Calculated properties

wurtzite AlN in P63mc by PET-OMat-S+D3(BJ) (machine-learned potential) -> C44 110.7 GPa, polycrystalline Poisson's ratio ν (Hill average) 0.239, calculated Vickers hardness (empirical relation) 18.66 GPa, polycrystalline longitudinal elastic wave velocity vl 10.50 km/s, shear sound speed (polycrystalline) 6.146 km/s, Debye temperature derived from elastic moduli 929.4 K [experimental value: C44 118 GPa, Poisson's ratio 0.238 (ceramic), Vickers hardness 1200 kgf/mm² (hexagonal), longitudinal speed of sound 10.92 km/s (single crystal, average of measured single-crystal elastic constants), transverse speed of sound 6.27 km/s (ceramic, hot pressed, 1% porosity), Debye temperature 966 K (single crystal, from elastic constants, average of measured single-crystal elastic constants)]
TiSnS4 in P3m1 by MACE-MPA-0+D3(BJ) (machine-learned potential) -> C44 11.20 GPa, polycrystalline Poisson's ratio ν (Hill average) 0.263
hexagonal TiMoN2 in P63/mmc, #194 by PET-OMAD-S (machine-learned potential) -> C44 200.5 GPa
L12 PtNi3 by DFT-PBE -> C44 122.7 GPa, largest on-site spin moment 0.729 Bohr magnetons
tetragonal Mn3Fe3Ni4 in P4/mmm, #123 by MEAM (force field) -> C44 72.35 GPa
rhombohedral Ag3SBr in R3, #146 by PET-MAD-S 1.6 (machine-learned potential) -> C44 8.97 GPa, polycrystalline Poisson's ratio ν (Hill average) 0.393, polycrystalline longitudinal elastic wave velocity vl 2.813 km/s, shear sound speed (polycrystalline) 1.181 km/s, Debye temperature derived from elastic moduli 140.2 K
Fe5Mn in P-3m1 by MACE-MPA-0 (machine-learned potential) -> C44 54.59 GPa, polycrystalline Poisson's ratio ν (Hill average) 0.100, polycrystalline longitudinal elastic wave velocity vl 4.123 km/s, shear sound speed (polycrystalline) 2.749 km/s, Debye temperature derived from elastic moduli 406.0 K
BaTaPO2 in P4/mmm by SevenNet-l3i5 (machine-learned potential) -> C44 46.18 GPa, polycrystalline Poisson's ratio ν (Hill average) 0.270, polycrystalline longitudinal elastic wave velocity vl 5.786 km/s, shear sound speed (polycrystalline) 3.250 km/s, Debye temperature derived from elastic moduli 417.4 K
tetragonal Cs2SnCdCl6 in P4/mmm, #123 by MACE-MPA-0 (machine-learned potential) -> C44 9.60 GPa, polycrystalline Poisson's ratio ν (Hill average) 0.281, polycrystalline longitudinal elastic wave velocity vl 3.332 km/s, shear sound speed (polycrystalline) 1.838 km/s, Debye temperature derived from elastic moduli 190.3 K
3R-CuInO2 by PET-OMat-S (machine-learned potential) -> C44 25.08 GPa
PtAuIn2Ge2 in R-3m by SevenNet-l3i5 (machine-learned potential) -> C44 8.89 GPa
cubic Ni4N by DFT-PBE -> C44 41.96 GPa, largest on-site spin moment 0.676 Bohr magnetons
tetragonal Y3Ti3Al2C2 in P4mm, #99 by PET-OMat-S (machine-learned potential) -> C44 59.04 GPa
tetragonal CuGaBSe4 in I-4, #82 by MACE-MPA-0 (machine-learned potential) -> C44 26.35 GPa
rhombohedral Hf4VN5 in R-3m, #166 by PET-OMat-S (machine-learned potential) -> C44 171.4 GPa, polycrystalline Poisson's ratio ν (Hill average) 0.265, polycrystalline longitudinal elastic wave velocity vl 5.865 km/s, shear sound speed (polycrystalline) 3.314 km/s, Debye temperature derived from elastic moduli 491.2 K
rhombohedral TaSi4C5 in R3m, #160 by PET-OMat-S (machine-learned potential) -> C44 73.11 GPa